| Compound | Symmetry | System | Method | Remark | Calculated min. direct gap [eV] | experiment |
|---|---|---|---|---|---|---|
| GeSc$_{2}$Se$_{4}$ | - | ultrathin sheet, +0.75% in-plane biaxial strain | vdW-DF-C09 | doubtful: the gap is so narrow that the bands may be crossed or inverted | 0.610 | - |
| SrMgSe$_{2}$ | #123 | - | GW (G₀W₀@PBE) | - | 1.666 | - |
| cubic PbHfO3 | Pm-3m | - | vdW-DF-C09 | - | 2.399 | PbHfO3 (perovskite, Pbam): band gap = 3.4 eV (optical measurement) |
| rutile HfO2 | P42/mnm | - | GW (G₀W₀@PBE) | - | 5.654 | HfO2 (phase not stated): smallest direct gap = 5.9 eV |
| Rh2O3(II)-type In$_{2}$O$_{3}$ | - | ε$_{biax}$ = +1.5% in the (001) plane | PBE0@PBE | - | 3.025 | unstrained In2O3 (cubic, Ia-3): band gap = 2.8 eV |
| AlB$_{2}$N$_{3}$ | #8 | - | optB86b-vdW | - | 2.983 | - |
| InGaAsP | #8 | ε$_{biax}$ = -2% in the (010) plane | HSE06@PBE | - | 0.886 | - |
| rock-salt LiCl | Fm-3m | - | GW (G₀W₀@PBE) | - | 8.943 | band gap = 9.4 eV (NaCl structure) |